First-principles data

Within MACE-MPA-0 (machine-learned potential), Ti3VO8 in Cmmm (+2.4% biaxial strain in the (001) plane) is found to have an elastic strain energy of 10.49 meV per atom and a mean in-plane stress (negative in compression) of 6.468 GPa.
Bi2Sb2S3Se3 in R3m was studied in PBE+D3(BJ), where its mean atomic volume equals 25.9 Å³/atom.
wurtzite ZnO in P63mc (+3% uniaxial strain along [0001]) was studied in rigid-ion Morse (force field), where its mean atomic volume equals 11.7 Å³/atom. Experiment gives unstrained ZnO (P63mc) a volume of 11.80 Å³/atom (diffraction).
indium gallium antimonide (InGa3Sb4) in R3m was studied in PBE+D3(BJ), where its calculated band-gap energy equals 0.00 eV. Experiment gives Ga0.75In0.25Sb (alloy, F-43m) a band gap of 0.5 eV (polycrystal, 300 K, electrical and optical).
the Co-Ni compound CoNi3 in P4/mmm was studied in PBEsol, where its mean atomic volume equals 10.5 Å³/atom.
Within PBEsol, scandium aluminum gallium oxide (ScAl2GaO6) in R3 (applied [1-100]–[0001] shear of +3.38%) (remark: doubtful) is found to have a harmonic mean of the directional hole effective masses of 3.866 m0.
Within PBEsol, germanium nitride (Ge3N4) in I-43d is found to have a minimum optical phonon frequency ω_min at the Γ point (imaginary modes negative) of 143.5 cm^-1, a relative permittivity εr (electronic contribution, averaged over directions) of 5.820, a long-wavelength refractive index n∞ averaged over polarisation directions of 2.412 and a signed birefringence (nε − nω) of 0.000. Experimentally, Ge3N4 (Fd-3m) has a refractive index of 2.4 (Brillouin scattering combined with laser ultrasonics).
Pb4S3Se in R-3m was studied in PBE (remark: without LO-TO splitting), where its highest optical phonon frequency at Γ equals 222 cm^-1.
the Mn-Fe-Pd-Ni compound MnFe2Pd2Ni7 in Pmm2 was studied in SevenNet-l3i5 (machine-learned potential), where its K0 equals 168 GPa.
Within CHGNet 0.3.0 (machine-learned potential), hafnium titanium vanadium oxide (HfTi2VO8) in Pmmm is found to have a mean atomic volume of 11.1 Å³/atom.
Within PBEsol, Sc4GeO8 in C2/m is found to have a ΔEf of -3.13 eV per atom.
CsTe2S6 in R-3m was studied in rSCAN (remark: doubtful: it includes the strain energy of another functional's geometry), where its ΔEf equals 0.01 eV per atom.
Within PBE, lanthanum scandium aluminum oxide (LaScAl2O6) in R32 is found to have a calculated lowest direct band-gap energy E_dir of 3.741 eV.
Within MACE-MPA-0 (machine-learned potential), a 2D sheet of In4Te2SeS (uniaxial Δa/a0 = +1.5% at fixed transverse dimensions, with a the shortest lattice vector) is found to have an elastic strain energy of 1.045 meV per atom and a σ2D (uniaxial, tensile positive) of 0.580 N/m.
InGa5P3As3 in Cm (-1.5% isotropic strain within the (001) plane) was studied in GW (G₀W₀@PBE), where its calculated band-gap energy equals 1.44 eV.
Within LDA, Cd3HgZnSe5 in Cm (Cm order with 67% unlike pairs) is found to have a calculated band-gap energy of 0.15 eV.
niobium dioxide (NbO2) in R-3m was studied in rev-vdW-DF2, where its mean atomic volume equals 11.9 Å³/atom. Measurements on NbO2 (I41/a) find a volume of 11.68 Å³/atom (diffraction).
Re2MoO9 in P4/mmm was studied in r2SCAN, where its density of electronic states g(E) within roughly 0.4 eV on either side of the Fermi level equals 0.186 states/eV per atom.
Hf5TiC2N4 in P-3m1 was studied in MACE-MPA-0 (machine-learned potential), where its minimum optical phonon frequency ω_min at the Γ point (imaginary modes negative) equals 67.69 cm^-1.
Within PBE, the Fe-Pt-Pd-Ni compound Fe3PtPdNi in Amm2 is found to have a magnetic moment of 1.66 Bohr magnetons per atom.
Within PBEsol, gallium aluminum nitride (GaAl3N4) in Cm (+1% biaxial strain parallel to (001), zero out-of-plane strain) is found to have a mean NN distance of 1.909 Å, a smallest first-neighbour distance of gallium of 1.945 Å and a longest Ga–neighbour distance in the first coordination sphere of 1.966 Å.
barium titanium tantalum oxide (Ba2TiTaO6) in Fm-3m was studied in r2SCAN (remark: doubtful: it includes the strain energy of another functional's geometry), where its ΔEf equals -3.33 eV per atom.
zinc metasilicate (ZnSiO3) in C2/m (ε = -2.25% along [010], all other strain components zero) was studied in PET-OMat-S (machine-learned potential), where its elastic strain energy equals 5.669 meV per atom and its applied uniaxial stress (σ > 0 for tension) equals -8.370 GPa.
Al2O3 in R-3 (-1% uniaxial strain along [0001]) was studied in PBE+D3(BJ), where its low-frequency dielectric constant equals 9.6. When unstrained Al2O3 (phase not stated) is measured, the static permittivity is 9.7 (ceramic).